Mg3Zr4Al (P4/mmm) by AM05 → V/N 20.7 Å³/atom
AgAlGeO$_{4}$ (I-4), -2.4% (001) biaxial strain by r²SCAN → CBM effective mass 0.62 m₀
Sc$_{7}$Ge$_{2}$Te$_{2}$ (Imm2), +1.5% [001] uniaxial strain, lateral dimensions fixed by r²SCAN → mean density of states in a window of roughly ±0.4 eV centred on E$_{F}$ 0.881 states/eV per atom, elastic strain energy 1.460 meV per atom, applied uniaxial stress (σ > 0 for tension) 1.627 GPa
Re$_{2}$MoTe$_{6}$ (C2/m), external pressure of 8 GPa by HSE06 → calculated E$_{g}$ 0.00 eV
NbCr$_{3}$Al$_{2}$C$_{2}$ (P3m1) by r²SCAN → c$_{33}$ 349.5 GPa, c$_{44}$ 150.2 GPa, Voigt-Reuss-Hill Poisson ratio ν$_{VRH}$ 0.214, longitudinal sound velocity v$_{l}$ (polycrystalline) 8.106 km/s, v$_{t}$ (polycrystal) 4.890 km/s, Θ$_{D}$ (elastic) 706.1 K
RuPt$_{6}$Ni (P4/mmm) by SOGGA → V/N 14.1 Å³/atom
ZrTa$_{3}$CrN$_{5}$ (R3m) by PBEsol → V/N 10.3 Å³/atom
Ta$_{5}$Nb (P-3m1), uniaxially strained by +1.5% along [0001] by r²SCAN → mean density of states in a window of roughly ±0.2 eV centred on E$_{F}$ 1.268 states/eV per atom, elastic strain energy 2.693 meV per atom, applied uniaxial stress (σ > 0 for tension) 2.937 GPa
Lu$_{4}$CTe$_{3}$ (Cmmm) by SevenNet-0 (machine-learned potential) → heat of formation -1.10 eV/atom
SbSeO (I4/mmm), using the SbSO cell parameters by sX-LDA → calculated E$_{g}$ 0.00 eV
Al2Se5 (C2/m), at 1.5 GPa by rVV10 → calculated E$_{g}$ 1.10 eV
orthorhombic perovskite BiInO$_{3}$ (Pna2$_{1}$) by PET-OMAD-S (machine-learned potential) → V/N 13.9 Å³/atom; vs expt.: volume = 13.99 Å³/atom (diffraction)